DFT results

When BaSrNCl in R3m (on the lattice of BaSrNBr) is calculated with HSE06@PBE, the calculated Eg (direct) is 2.766 eV.

We ran DFT (LDA) on ordered ZnTe0.25Se0.75 in P-43m, no. 215 (pressure: 2 GPa) and found that its calculated Eg (direct) is 0.817 eV.

When ordered Ba0.5Sr0.5ZrO3 in P4/mmm, no. 123 (under biaxial strain of +2% in the (001) plane) is calculated with BLYP, the calculated Eg (direct) is 3.470 eV.

When a sheet of GaTe is calculated with DFT-PBEsol (remark: doubtful), the calculated Eg (direct) is 1.789 eV.

We ran PBE+D3(BJ) on InGa2N3 in P3m1 (-2% biaxial strain in the (0001) plane) and found that its calculated Eg (direct) is 0.466 eV.

We ran HSE06@PBE on cubic GaAs and found that its calculated Eg (direct) is 0.832 eV. In experiments on it, the band gap is 1.42 eV (cubic, direct).

We ran DFT (r2SCAN) on ordered LiCl0.8Br0.2 in I4/mmm, no. 139 and found that its calculated Eg (direct) is 6.795 eV.

We ran hybrid DFT (HSE06) on β-GaSe in P63/mmc, no. 194 (+2.4% biaxial strain in (0001), no Poisson relaxation) and found that its calculated Eg (direct) is 1.215 eV. Experiment gives unstrained GaSe (P63/mmc) a smallest direct gap of 1.97 eV (powder, diffuse reflectance).